Computed values

Within GGA-PBEsol, Pb₄SnTe₅ [R3̄m] is found to have a volume per atom of 33 Å³ per atom. A (112̄0) slab of InBNSb [P3m1] (3.6 Å thick film) was studied in GGA-PBEsol, where its surface energy γ equals 0.4 J m-2. Within PET-OMAD-S (machine-learned potential), Cd substituting for Au in Ti6IrAu [Pm-3] (1 in 4) is found to have an energy of substitution of 1.6 eV. A (101) slab of silver monoxide (AgO) [P4₂/mmc] (11.1 Å thick film) was studied in GGA-PBE, where its E_vac − E_F equals 5.4 eV. Within PBE+D3(BJ), a 2D sheet of WTiMo₂Te₈ [Pm] (thickness of 2 layers) is found to have an average distance from each atom to its closest neighbor of 2.734 Å, a thickness d from the bottommost to the topmost atom of 23.81 Å and a mean layer spacing of 13.15 Å. In experiments on the (001) surface of Nb (Im-3m), the work function is 4.02 eV (bcc, single crystal, (001) face). Within LDA, a (001) slab of niobium metal (Nb) (4.9 Å thick film) is found to have an E_vac − E_F of 3.9 eV. Within GGA-PBE, the (11-20) surface of InGaO3 [R3c] (5.3 Å film) is found to have an E_vac − E_VBM of 6.8 eV. Within PET-OMat-S (machine-learned potential), a neutral titanium monovacancy in a sheet of HfTiS₄ (relative to the pure elements, supercell of 36 atoms) (remark: doubtful: this method may have relaxed the cell to another structure than the given one) is found to have a defect formation enthalpy ΔH_f of 5.4 eV. A (001) slab of CuAu₂ [C2/c] (4.6 Å thick film) was studied in LDA (remark: doubtful: it includes the strain energy of another functional's geometry), where its surface energy γ equals 1.6 J m-2. Sn₃SbAs₂ [Immm] was studied in GGA-PBE, where its calculated density equals 6.621 g/cm³, its average distance from each atom to its closest neighbor equals 2.904 Å, its unit-cell parameter a equals 4.186 Å, its unit-cell parameter b equals 5.963 Å, its unit cell dimension c equals 12.62 Å and its average nearest-neighbor distance around As (CN = 6) equals 2.937 Å. Within optB86b-vdW, a 2D sheet of β-indium monoselenide (thickness of 2 layers) is found to have an E_vac − E_VBM of 5.8 eV. Within PBE0@PBE, molybdenum on the tantalum site in aluminium tantalate (AlTaO₄) [P2/c] (1 of 4 replaced) is found to have a theoretical electronic gap between occupied and empty levels of 2.558 eV, a net spin magnetic moment per cell of 1 μB and a highest spin moment of any atom of 0.771 μB. As measured, undoped PbFCl (P4/nmm) has a band gap of 5.2 eV (single crystal, reflection spectroscopy). Within HSEsol, oxygen on the fluorine site in PbFCl [Pmmn] (-2% biaxial strain in the (100) plane, 1/8 doping) is found to have a theoretical widest DOS gap near the Fermi level E_F of 3.212 eV, a theoretical electronic gap between occupied and empty levels of 0.426 eV, a net spin magnetic moment per cell of 1 μB and a highest spin moment of any atom of 0.533 μB. Within PET-MAD-S 1.6+D3(BJ) (machine-learned potential), a 2D sheet of Sb₄S₃Se₃ [Pm] (1L) is found to have a cleavage energy E_cl of 0.5 J m-2. Within rev-vdW-DF2, P substituting for Se (site 4 of 5) in W2Mo2Se5Te3 [P3m1] (1 in 15) is found to have a unit-cell parameter a of 3.393 Å, a unit cell dimension c of 26.52 Å, an avg. dopant–NN distance (3 neighbors) of 2.432 Å and a volumetric strain based on volume per atom of -1.094 %. Within r²SCAN, a neutral copper monovacancy in Ba₂CuO₂Cl [R3̄m] (relative to the pure elements, supercell of 24 atoms) (remark: doubtful: it includes the strain energy of another functional's geometry) is found to have a defect formation enthalpy ΔH_f of 2.2 eV. Within GGA-PBEsol, vanadium on the titanium site (site 1 of 2) in MnNiTi₂O₆ [R3] (1 of 8 replaced) (remark: not the ground state) is found to have a unit-cell parameter a of 5.022 Å, a unit cell dimension c of 13.87 Å, an avg. dopant–NN distance (6 neighbors) of 1.935 Å and a volumetric strain based on volume per atom of -0.559 %. Within r²SCAN, neutral interstitial aluminum in In₅AlN₆ [P3m1] (relative to the pure elements, supercell of 36 atoms) (remark: doubtful: it includes the strain energy of another functional's geometry) is found to have a defect formation enthalpy ΔH_f of 2.9 eV. protactinium diantimonide (PaSb₂) [P4/nmm] was studied in r²SCAN, where its enthalpy of formation equals -0.6 eV per atom. Aluminum on the zinc site in Mg₃ZnO₄ [Pm3̄m] (1 of 4 replaced) was studied in GGA-PBEsol, where its theoretical widest DOS gap near the Fermi level E_F equals 1.979 eV and its theoretical electronic gap between occupied and empty levels equals 0.000 eV. Within GGA-PBEsol, silicon on the aluminum site in InGaAlN₃ [P3m1] (1 of 4 replaced) is found to have a unit-cell parameter a of 3.251 Å, a unit cell dimension c of 8.104 Å, an avg. dopant–NN distance (4 neighbors) of 1.826 Å and a volumetric strain based on volume per atom of -0.073 %. As measured, Mg0.5Zn0.5O (alloy) has a band gap of 4.5 eV (film). Within r²SCAN, MgZnO₂ [P3m1] is found to have a theoretical widest DOS gap near the Fermi level E_F of 2.039 eV and a theoretical electronic gap between occupied and empty levels of 2.039 eV. Within AM05, a neutral Al-on-Nb antisite in AlNbO4 [I-4m2] (30-atom cell) is found to have a net spin magnetic moment per cell of 2 μB and a highest spin moment of any atom of 0.614 μB. Scandium on the tungsten site (site 2 of 2) in TaNbW₂S₈ [P1] (1 of 4 replaced) was studied in PBE+D3(BJ), where its electronic density of states near the Fermi level (within about 0.4 eV) equals 0.452 states/eV per atom.